We ran non-SCC DFTB (tight binding) on SiO2 in #19 and found that its cell volume per atom is 14 Å3/atom. Experimentally, SiO2 (P212121) has a volume of 15.57 Å³/atom (diffraction). When K4ZnP2 in #20 is calculated with r2SCAN meta-GGA, the cell volume per atom is 31 Å3/atom. Experimentally, K4ZnP2 (R-3m) has a volume of 34.53 Å³/atom (diffraction). When YInN2 in #12 is calculated with PET-OMAD-S (machine-learned potential), the cell volume per atom is 13 Å3/atom. When NiAs-type PtBi in #194 is calculated with SevenNet-0 (machine-learned potential), the cell volume per atom is 24 Å3/atom. In the lab, it shows a volume of 22.13 Å³/atom (diffraction). When Cs2CuScCl6 in #164 (-1% biaxial strain parallel to (11-20)) is calculated with SevenNet-l3i5 (machine-learned potential), the cell volume per atom is 30 Å3/atom. When RbLuTi2O6 in Amm2 is calculated with r2SCAN meta-GGA, the cell volume per atom is 12 Å3/atom. We ran SevenNet-l3i5 (machine-learned potential) on Co2HfGa2 in #139 (+2% [001] uniaxial strain) and found that its cell volume per atom is 15 Å3/atom. When Ga5AlP6 in P3m1 (+0.5% uniaxial strain along [1-100]) is calculated with MACE-MPA-0 (machine-learned potential), the cell volume per atom is 21 Å3/atom. We ran PET-OMAD-S+D3(BJ) (machine-learned potential) on Se in #152 (-1.5% biaxial strain parallel to (0001)) and found that its cell volume per atom is 22 Å3/atom. When unstrained Se (P3121) is measured, the volume is 27.26 Å³/atom (diffraction). We ran DFT (PBE) on GeSiO4 in #4 and found that its cell volume per atom is 15 Å3/atom. When HfTa in #123 is calculated with MACE-MPA-0 (machine-learned potential), the cell volume per atom is 20 Å3/atom. We ran DFT (PBEsol) on Ta in #229 and found that its cell volume per atom is 18 Å3/atom. Measurements on it find a volume of 18.01 Å³/atom (diffraction). When MgSnP2 in #156 is calculated with revPBE, the cell volume per atom is 27 Å3/atom. When Ti2Ta2VN5 in I4mm is calculated with PET-OMat-S (machine-learned potential), the cell volume per atom is 10 Å3/atom. When matlockite-type BaFI in P4/nmm is calculated with optB88-vdW, the cell volume per atom is 29 Å3/atom. When it is measured, the volume is 28.74 Å³/atom (diffraction). When GaAl3O6 in #146 (+0.75% biaxial strain parallel to (0001)) is calculated with DFT-LDA, the cell volume per atom is 9 Å3/atom.